ZrHf2S2Se4 (P3m1) was studied in HSE06+D3(BJ), where its bulk modulus equals 44 GPa.
TaCoGe (P4/nmm) was studied in GGA-PBEsol, where its density of states within about 0.2 eV of the Fermi level equals 0.424 states/eV per atom, its shear modulus (Hill average) equals 97.73 GPa, its Young's modulus (Hill average) equals 255.8 GPa, its elastic constant C11 equals 309.9 GPa, its elastic constant C12 equals 167.6 GPa and its elastic constant C13 equals 161.5 GPa.
Within SevenNet-0+D3(BJ) (machine-learned potential), LuSeCl (F-43m) (remark: without LO-TO splitting) is found to have a highest zone-center phonon frequency of 194 cm⁻¹.
Within HSE06 hybrid DFT, Ta2WZn (P4/mmm) is found to have a volume of 16.5 Å³ per atom.
Within GGA-PBEsol, Li2SrCaAs2 (P-3m1) is found to have a volume of 21.5 Å³ per atom.
Within GGA-PBEsol, Mg2Ag4Si2SeS7 (Pm) (remark: doubtful) is found to have a hole mass (harmonic mean over directions) of 0.753 m_e.
Within SOGGA, NiAg8 (I4/mmm) is found to have a volume of 15.7 Å³ per atom.
Within GGA-PBEsol, SnGe (Imm2) (remark: metallic, and in good metals electrons carry most of the heat; the lattice part leaves out scattering by electrons, so may be too high) is found to have a lowest optical phonon at the zone centre (negative if imaginary) of 52.68 cm⁻¹, a mean lattice thermal conductivity at 300 K of 17.01 W/(m K) and a mean lattice thermal conductivity at 300 K with a single isotope of each element of 18.10 W/(m K).
Within LAK, CuAgCdSiS2Te2 (C2) is found to have a calculated band gap of 0.70 eV.
MnAl (Pm-3m) (biaxially strained by -0.8% in the (110) plane) was studied in HSE06 hybrid DFT, where its lowest optical phonon at the zone centre (negative if imaginary) equals 279.9 cm⁻¹.
Within GGA-PBEsol, BeMgSnSiP4 (I-4) is found to have a static dielectric constant of 12.4.
Within GGA-PBEsol, wolframite-type ScTaO4 (-3% strain along the [010] axis, no transverse cell relaxation) is found to have a static dielectric constant of 23.4.
V2TaNbC4 (Pmmm) was studied in GGA-PBEsol, where its elastic Debye temperature equals 762.8 K.
Within r²SCAN+D3(BJ)-ATM, Sc2In2Y3N7 (R3m) is found to have a formation energy of -1.47 eV per atom.
Within GGA-PBEsol, β-BaHfP2O8 (biaxially strained by -0.75% in the (0001) plane) (remark: without LO-TO splitting) is found to have a highest zone-center phonon frequency of 1194 cm⁻¹.
Hf2RuRh (Fm-3m) (on the lattice of Ti2RuRh) was studied in DFT-LDA, where its calculated band gap equals 0.00 eV.
Within r2SCAN meta-GGA, ZrTiHf2O8 (Immm) is found to have a bulk modulus of 227 GPa.
Within B3PW91, Na2BaO2 (P-3m1) is found to have a calculated smallest direct gap of 4.729 eV.
Experimentally, LiO2Cl (P42/ncm) has a volume of 14.35 Å³/atom (293 K, diffraction). LiO2Cl (C2/c) was studied in r2SCAN meta-GGA, where its volume equals 12.1 Å³ per atom.
Within vdW-DF2, TiAl3-type VPd3 is found to have a density of states within about 0.2 eV of the Fermi level of 0.958 states/eV per atom, a mean Fermi velocity of 2.747 10⁵ m/s, a spin polarisation near the Fermi level of 45.92 % and a largest spin moment on one atom of 0.928 μB.
As measured, unstrained La2O3 (Ia-3) has a volume of 18.62 Å³/atom (diffraction). Within optB88-vdW, hexagonal La2O3 (P-3m1) (+1.5% uniaxial strain along [11-20]) is found to have a volume of 16.6 Å³ per atom.
SrSiN2 (I-42d) was studied in HSE06 hybrid DFT, where its lowest optical phonon at the zone centre (negative if imaginary) equals 141.4 cm⁻¹.
Within GGA-PBEsol, Cu2CdSiSeTe3 (Cm) is found to have a lowest optical phonon at the zone centre (negative if imaginary) of 41.85 cm⁻¹.
LuAlB2O6 (R-3) was studied in HSEsol, where its calculated smallest direct gap equals 7.755 eV.